PET-OMat-S (machine-learned potential) run on PtNi3Ge2Si2 in Pm, monoclinic, +1.2% isotropic strain within the (100) plane finished: volume = 14 Å³ per atom
PBE run on HfZr4C2N3 in Cm, monoclinic, -1.6% isotropic strain within the (001) plane finished: volume = 12 Å³ per atom
PBEsol run on gamma-Nb4N3 finished: volume = 12 Å³ per atom
PBE+D3(BJ) run on InGaAl2O6 in R3, rhombohedral, -3.6% isotropic strain within the (0001) plane finished: volume = 9 Å³ per atom
PBE+D3(BJ) run on HgZnS2 in P3m1 finished: volume = 23 Å³ per atom
RPBE run on LiPt7 in Fm-3m, cubic finished: volume = 15 Å³ per atom [measured: volume = 14.41 Å³/atom (diffraction)]
PBE run on HfW3S4O4 in Cmmm, +1.5% biaxial strain in the (001) plane finished: volume = 16 Å³ per atom
PBEsol run on Cu3Se2Te in P3m1, trigonal finished: volume = 20 Å³ per atom
WC run on HfTiW2Mo2 in Imm2, orthorhombic, +2% isotropic strain within the (001) plane finished: volume = 18 Å³ per atom
PBEsol run on MnNbO4 in Cmmm, orthorhombic (remark: not the ground state) finished: volume = 11 Å³ per atom
PBE run on LiCl in P63mc, +1.6% uniaxial strain along [0001] finished: volume = 21 Å³ per atom [measured: unstrained LiCl (Fm-3m): volume = 17.00 Å³/atom (diffraction)]
rev-vdW-DF2 run on PdSe2O5 in C2/c, monoclinic finished: volume = 14 Å³ per atom [measured: volume = 14.49 Å³/atom (193 K, diffraction)]
PET-OMat-S (machine-learned potential) run on w-BN, -2% isotropic strain within the (11-20) plane finished: volume = 6 Å³ per atom [measured: unstrained BN (F-43m): volume = 5.91 Å³/atom (diffraction)]
PBE run on Sr2NbSnO6 in P4/mmm, tetragonal finished: volume = 14 Å³ per atom
optB88-vdW run on TaWMo in P3m1, trigonal finished: volume = 17 Å³ per atom
PET-MAD-S 1.6 (machine-learned potential) run on monoclinic GaAlO3 in C2/m, monoclinic, -3% isotropic strain within the (001) plane finished: volume = 10 Å³ per atom